Calculated properties

With r²SCAN+D3(BJ), we obtain for Nb₃S₈V (P6̄m2) a density ρ of 4.285 g/cc, a mean distance to the closest neighbouring atom of 2.449 Å, a cell parameter a of 3.306 Å, a lattice parameter c of 24.00 Å and a ⟨dNN⟩ (S site, 3-fold coordination) of 2.450 Å.
With LDA, we obtain for AgAlSiTe₄ (I4̄) (+2.4% uniaxial strain along [001]) a direction-averaged hole mass mh (harmonic mean) of 0.284 mₑ.
With LDA, we obtain for a sheet of AlSe an electron affinity of 4.08 eV.
Calculations on Ta3Co2 (I4/mmm) with HSE06 yield a DOS near EF (about ±0.2 eV) of 0.796 states/eV per atom.
Calculations on CSi₇Sn₂ (R3m) with HSE06 (remark: doubtful: it includes the strain energy of another functional's geometry) yield a formation enthalpy of 0.25 eV atom⁻¹.
With r2SCAN, we obtain for HoAs2O4Cl (P4/mmm) an average volume per atom of 13.9 Å3/atom.
With HSE06+D3, we obtain for CdClI (P2₁/m) (+3.6% uniaxial strain along [001], other dimensions held) a theoretical minimum direct energy gap of 3.359 eV, a total energy per atom referenced to zero strain of 4.631 meV/atom and a uniaxial stress (tension positive) of 1.405 GPa.
Calculations on C₁₂H₁₂Cl₄N₂Pt (P1̄) with rVV10 yield an average volume per atom of 11.6 Å3/atom. Measurements on it find a volume of 11.68 Å³/atom (173 K, diffraction).
With mTASK, we obtain for CoTa₂ (I4/mcm) (-1.5% uniaxial strain along [110]) (remark: doubtful: the average over energy may be far from the value at the Fermi level itself, and can even change the other way) a DOS near EF (about ±0.2 eV) of 0.780 states/eV per atom.
With r2SCAN, we obtain for Mg4Au3Sn (R-3m) (on the lattice of Mg4Au3Ga) a mean distance to the closest neighbouring atom of 2.753 Å and a ⟨dNN⟩ (Sn site, 14-fold coordination) of 3.058 Å.
With PBEsol, we obtain for GaY (Cmcm) a B0 of 73 GPa.
Calculations on C₁₈H₁₂N₄ (P1̄) with LDA (remark: doubtful: it includes the strain energy of another functional's geometry) yield a formation enthalpy of 0.09 eV atom⁻¹.
With PBEsol, we obtain for Au₃Ta₂ (I4/mmm) (+2% uniaxial strain along [100], other dimensions held) a DOS near EF (about ±0.2 eV) of 0.611 states/eV per atom and a uniaxial stress (tension positive) of 5.797 GPa.
With SCAN+rVV10, we obtain for Ga4AlAsP4 (Imm2) (+6.75% shear strain between [100] and [010]) a direction-averaged hole mass mh (harmonic mean) of 0.223 mₑ.
Calculations on ScPS2Se2 (P1) with PBEsol yield an electron effective mass m* of 0.82 mₑ.
Calculations on C₆H₇NSe₃ (P2₁/m) with r²SCAN+D3(BJ) yield an average volume per atom of 12.9 Å3/atom.
With HSE06, we obtain for LuFeGe2 (Cmcm) (on the lattice of YFeGe2) a DOS near EF (about ±0.2 eV) of 0.553 states/eV per atom.
With MACE-MPA-0 (machine-learned potential), we obtain for S₃Sc₃Se₃Y (R3) a B0 of 66 GPa.
With PBEsol, we obtain for O₆PdPt₂Sr (Cmmm) a G_VRH of 57.69 GPa, a VRH Young's modulus of 157.4 GPa, a Hill-averaged Poisson ratio of 0.364, a vL (polycrystal) of 5.401 km/s, an isotropic aggregate VS of 2.496 km/s and a Debye temperature from elastic constants of 363.6 K.
Calculations on Fe₂NbP₂Zr (Pmn2₁) with r²SCAN+rVV10 (remark: doubtful: the average over energy may be far from the value at the Fermi level itself, and can even change the other way) yield a DOS near EF (about ±0.4 eV) of 0.584 states/eV per atom.
With PBEsol, we obtain for K2MgC2O6 (R-3m) (remark: doubtful) a direction-averaged hole mass mh (harmonic mean) of 1.715 mₑ.
Calculations on TaMo3Se7Te (P3m1) with rev-vdW-DF2 yield a cell parameter a of 3.371 Å, a lattice parameter c of 26.13 Å, a density ρ of 7.420 g/cc and a mean distance to the closest neighbouring atom of 2.574 Å.
Calculations on Pt2AgAuGa4 (Pm) (-1% biaxial strain in the (010) plane) with r2SCAN yield a cell parameter a of 5.801 Å, a unit-cell parameter b of 3.567 Å, a lattice parameter c of 6.437 Å, a density ρ of 12.14 g/cc, a mean distance to the closest neighbouring atom of 2.531 Å and a minimum first-shell distance around Pt of 2.483 Å.
With HSE06, we obtain for Ba₃HfMnO₉Ti (P3m1) a theoretical Eg of 3.08 eV.
Calculations on Mg6Te5Se (C2/m) with PBEsol (remark: doubtful) yield an electron effective mass m* of 0.22 mₑ.
Calculations on AlCoPtTa (F4̄3m) with PBEsol yield a DOS near EF (about ±0.2 eV) of 0.859 states/eV per atom, an average band velocity magnitude at EF of 2.670 10⁵ m/s, a spin polarisation in the vicinity of the Fermi level of -44.95 % and a largest local magnetic moment (spin contribution) of 1.053 μB.
Calculations on C₂₂H₁₂S₄ (P1̄) (at 1 GPa) with r²SCAN+D3(BJ) yield an electron effective mass m* of 3.00 mₑ.
With GFN1-xTB (tight binding), we obtain for In3PAs2 (Imm2) (-1.6% biaxial strain in the (001) plane) an average volume per atom of 27.2 Å3/atom.
Calculations on BGaMn (Cmmm) with r²SCAN+rVV10 yield an average volume per atom of 10.7 Å3/atom.
With r2SCAN, we obtain for Ga₅P₃Se₃ (Pmm2) an average volume per atom of 22.4 Å3/atom.
With PBEsol, we obtain for Mg₂N₄PTi (Fmm2) a formation enthalpy of -0.99 eV atom⁻¹.
Calculations on BaCuO₆S (P312) with r2SCAN yield a DOS near EF (about ±0.2 eV) of 0.423 states/eV per atom, a spin polarisation in the vicinity of the Fermi level of 99.82 % and a largest local magnetic moment (spin contribution) of 0.453 μB.